BaCrF$_6$ in No. 166, AFM stacking of FM (0001) layers
functional: SOGGA
largest atomic spin magnetic moment: 1.891 μB

A15 Nb3Pt in Pm-3n
functional: MACE-MPA-0 (machine-learned potential)
arithmetic mean of the Voigt and Reuss shear moduli: 90.79 GPa
E$_{Hill}$: 236.7 GPa
single-crystal elastic constant C11: 351.3 GPa
single-crystal elastic constant C12: 125.8 GPa
single-crystal elastic constant C44: 78.51 GPa
Poisson's ratio ν$_H$ in the Hill approximation: 0.304

CoGa$_5$Y in No. 123, lattice fixed to that of UCoGa$_5$
functional: r2SCAN+rVV10
calculated electronic band gap: 0.00 eV
observed: unstrained CoGa5Y (P4/mmm): band gap 0 eV (a metal, no gap)

C$_2$Mo$_2$Zr in No. 71
functional: rev-vdW-DF2
remark: doubtful: it includes the strain energy of another functional's geometry
formation energy: -0.42 eV per atom

Au$_2$K$_2$Te$_4$Zr in No. 21
functional: LDA
strong-absorption onset (α = 10 μm⁻¹): 1.448 eV
optical reflectivity at a wavelength of 589 nm: 37.62 %
real part of the complex refractive index at 589 nm: 3.155
optical constant k at λ = 589 nm: 1.722
real part of the complex refractive index at 193 nm: 1.495
optical constant k at λ = 193 nm: 1.839

CoPt$_2$Si$_4$Ti$_2$ in No. 164
functional: HSE06
bulk modulus B: 175 GPa

ordered Ga$_{0.75}$Al$_{0.25}$N in No. 156, [0001] axis strained by +1.6%, remaining dimensions unchanged
functional: PBEsol
hole eff. mass (directional harmonic avg.): 0.584 m0
strain energy: 3.257 meV atom⁻¹
axial stress under uniaxial loading (tensile positive): 6.004 GPa

Bi$_3$LiNa$_2$S$_8$Zr in No. 12
functional: HSE06
⟨d$_{NN}$⟩ (Li site, 6-fold coordination): 2.838 Å

BaLaO$_6$SrTa in No. 8, uniaxial [001] strain of -3%
functional: HSE06
distance from La to its farthest first-shell neighbor: 2.421 Å
mean transverse strain ε$_{trans}$: 1.113 %

Ga2AsSb in Fdd2, I-4 order
functional: TM
E − E(I$\bar{4}$2d ordering): 0.000 meV atom⁻¹

FeIn in No. 191, ↑↑↓
functional: r2SCAN+SOC
calculated electronic band gap: 0.00 eV

EuNiSi$_3$ in No. 107, lattice fixed to that of EuNiGe$_3$
functional: r2SCAN
net magnetization: 1.34 μ_B/atom

C5H12N2S in P21/c, at 2 GPa
functional: LDA
remark: doubtful
CBM effective mass: 3.33 m0

Al$_3$Co$_4$Ta in No. 139
functional: WC
calculated electronic band gap: 0.00 eV

Au$_2$Bi$_3$ in No. 194
functional: HSE06
bulk modulus B: 75 GPa

C4H10Cl2N10Zn in C2/c, +1.2% biaxial strain in the (001) plane
functional: r2SCAN+D3(BJ)
remark: doubtful
hole eff. mass (directional harmonic avg.): 8.601 m0

AuHfIr in No. 63
functional: r2SCAN
density: 17.79 g/cc
nearest-neighbor distance averaged over all atoms: 2.723 Å
unit cell dimension a: 4.437 Å
lattice constant c: 5.371 Å
⟨d$_{NN}$⟩ (Au site, 12-fold coordination): 2.928 Å

CoIrNiV in No. 47
functional: LDA
N(E) within ~0.2 eV of E$_F$: 0.730 states/eV per atom
average band velocity magnitude at E$_F$: 2.734 10⁵ m/s
electron spin polarization in an energy window around E$_F$: -16.27 %
arithmetic mean of the Voigt and Reuss shear moduli: 163.8 GPa
E$_{Hill}$: 416.4 GPa
largest atomic spin magnetic moment: 0.565 μB

Mg$_2$O$_6$ScW in No. 146, R3 ordered phase, 12% dissimilar pairs
functional: PET-OMat-S (machine-learned potential)
Γ-point frequency of the computational cell's topmost phonon branch: 802.4 cm^-1
ΔE relative to the R3 ordered structure (100% unlike pairs): 175.0 meV atom⁻¹

Ag$_3$AuZn in No. 8
functional: HSE06
N(E) within ~0.4 eV of E$_F$: 0.230 states/eV per atom

Ge$_2$O$_{12}$Y$_5$ in No. 12, uniaxial [100] strain of -2.4%
functional: MACE-MPA-0 (machine-learned potential)
strain energy: 4.283 meV atom⁻¹
axial stress under uniaxial loading (tensile positive): -4.250 GPa

Hf3Zr3RuSb2 in P-62m
functional: MS0
calculated electronic band gap: 0.00 eV

AuCoCuNi$_2$ in No. 99
functional: r2SCAN
volume: 12.2 Å^3/atom

Cu$_3$Na$_3$S$_6$Sb$_2$Se$_2$ in No. 1
functional: B3LYP
calculated E$_g$^dir: 1.696 eV